Simulation summary

GeSi2 (P-3m1), +2.4% uniaxial strain along [1-100] / GFN1-xTB (tight binding) / average electron effective mass: 0.31 m0
RbBaI3 (Pnma), on the lattice of RbPbI3 / GGA-PBEsol / average electron effective mass: 0.73 m0
BiSbGa2Te6, sheet / WC / calculated E_g (direct): 0.505 eV
rutile HfO2 (P42/mnm) / HSE06@PBE / calculated bandgap: 5.73 eV [measured: HfO2 (phase not stated): band gap = 5.8 eV]
WZ gallium arsenide, +2% biaxial strain in the (10-10) plane / Tersoff (force field) (remark: without LO-TO splitting) / highest phonon wavenumber at q = 0 (without LO–TO splitting): 338 cm-1 [measured: GaAs (P63mc): highest zone-centre phonon = 267 cm⁻¹ (nanostructure, Raman scattering at room temperature)]
KLiTa2O6 (R3), -0.75% biaxial strain in the (0001) plane / GGA-PBEsol (remark: without LO-TO splitting) / highest phonon wavenumber at q = 0 (without LO–TO splitting): 939 cm-1
ordered AlP0.5As0.5 (Pmn2_1), +1.6% biaxial strain in the (001) plane / DFT-LDA / calculated bandgap: 1.50 eV
YIn2AlO6 (R3) / GGA-PBEsol (remark: doubtful) / m_h* (harmonic average over directions): 3.103 m0
Pt3Ni3GeSi2 (I-4m2), +1.5% biaxial strain in the (001) plane, other dimensions held / GGA-PBE / D(E) averaged from about 0.2 eV below to about 0.2 eV above E_F: 0.349 states/eV per atom / strain energy E_s: 7.987 meV atom⁻¹ / average in-plane stress (σ_xx + σ_yy)/2 (tensile > 0): 5.467 GPa
Sr2TiSnO6 (P4/mmm), at 4 GPa / PET-OMAD-S (machine-learned potential) / mean atomic volume: 12.3 Å3/atom
Ge3Hf3N8 (P-6) / PET-OMAD-S (machine-learned potential) / compression modulus: 141 GPa
ordered PbS0.25Se0.75 (P4/mmm), -4.5% uniaxial strain along [001] / r²SCAN / uniaxial stress σ (positive in tension): -7.797 GPa
BaCd2P2 (P-3m1), -0.8% biaxial strain in the (0001) plane / GGA-PBE (remark: doubtful) / average electron effective mass: 0.10 m0
ZrSiC2 (P6_3mc), -3% biaxial strain in the (0001) plane / optB88-vdW / m_h* (harmonic average over directions): 0.588 m0 / strain energy E_s: 25.82 meV atom⁻¹ / average in-plane stress (σ_xx + σ_yy)/2 (tensile > 0): -10.69 GPa
InAlO3 (R32), +3% uniaxial strain along [1-100], other dimensions held / HSE06@PBE / calculated E_g (direct): 4.141 eV
Ta3Zr3Sb2 (Pmm2) / GGA-PBE / calculated bandgap: 0.00 eV
ZrTa5C6 (P-3m1), -1% uniaxial strain along [11-20] / r²SCAN / calculated bandgap: 0.00 eV
Heusler Co2MnGa (Fm-3m) / PET-OMat-S (machine-learned potential) / shear modulus (VRH average): 101.1 GPa / E_VRH: 258.9 GPa / second-order elastic constant C11: 276.2 GPa / second-order elastic constant C12: 156.4 GPa / second-order elastic constant C44: 143.6 GPa / ν (Hill average): 0.280
AgO2 (Cmcm) / PBE+D3(BJ) / mean atomic volume: 12.0 Å3/atom
BiTaSe4 (Cm) / SCAN / D(E) averaged from about 0.2 eV below to about 0.2 eV above E_F: 0.178 states/eV per atom
NbMoCo6 (P-6m2) / SevenNet-0 (machine-learned potential) (remark: without LO-TO splitting) / highest phonon wavenumber at q = 0 (without LO–TO splitting): 255 cm-1
marcasite-type iron diselenide (Pnnm) / GGA-PBE (remark: doubtful) / calculated E_g (direct): 0.730 eV
MgCdHf2O6 (Pmn2_1) / PET-OMAD-S (machine-learned potential) / mean atomic volume: 11.7 Å3/atom
TiNiGe half-Heusler / r²SCAN / softest optical mode frequency at q = 0 (negative if unstable): 246.5 cm-1